Simulation summary

* sodium bismuthide (Na3Bi) [Fm-3m], (110) slab, t_film = 13.4 Å: DFT (LDA) vacuum work function 3.2 eV
* ScZr2C3 (scandium zirconium carbide) [I4/mmm], (001) slab, t_film = 6.9 Å: rev-vdW-DF2 vacuum work function 4.6 eV
* Li-Rh-Al compound LiRhAl2 [Fm-3m], (110) slab, t_film = 6.4 Å: DFT (PBEsol) vacuum work function 4.2 eV
* TiMoC (titanium molybdenum carbide) [P3m1], (11-20) slab, t_film = 6.0 Å: DFT (PBE) vacuum work function 3.5 eV
* palladium monotelluride (PdTe), (11-20)-cut slab, ≈10-Å-thick layer: DFT (PBEsol) vacuum work function 4.8 eV
* 2H-tantalum(IV) sulfide, two-dimensional structure, 3 monolayers: r2SCAN+rVV10 vacuum work function 6.1 eV; vs expt.: TaS2 (P63/mmc): work function = 5.6 eV
* yttrium monophosphide (YP) [Fm-3m], (001) slab, t_film = 14.0 Å: DFT (r2SCAN) vacuum work function 4.0 eV
* TiSiGe [P2/c], (001) surface, 6.0 Å film: DFT (PBEsol) vacuum work function 4.7 eV
* GaScO3 (gallium scandium oxide) [P3m1], two-dimensional structure, 4 monolayers: r2SCAN+rVV10 (remark: doubtful: the k-mesh, or the interpolation on it, may be too coarse) vacuum work function 4.1 eV
* MnP-type NiSi [Pnma], (100) surface, 5.1 Å film: DFT (PBEsol) vacuum work function 4.9 eV; vs expt.: NiSi (Pnma): work function = 4.82 eV
* LaPd2Sb2 (lanthanum palladium antimonide) [P4/nmm], (100) slab, t_film = 7.0 Å: rev-vdW-DF2 vacuum work function 4.2 eV
* Au-Ag-In compound Au3AgIn [P3m1], (11-20) slab, t_film = 4.6 Å: DFT (PBE) vacuum work function 4.7 eV
* dizirconium silicide (Zr2Si) [I4/mcm], (100) slab, t_film = 9.8 Å: DFT (LDA) vacuum work function 3.1 eV
* TaC, (110) film, about 10 Å thick: PW91 vacuum work function 4.1 eV
* W-Mo compound W2Mo, (001)-cut slab, approx. thickness 14 Å, Ru instead of the outermost W: DFT (PBE) vacuum work function 4.3 eV
* 1T-titanium diselenide [P-3m1], two-dimensional structure, 2 monolayers: DFT (PBEsol) vacuum work function 5.4 eV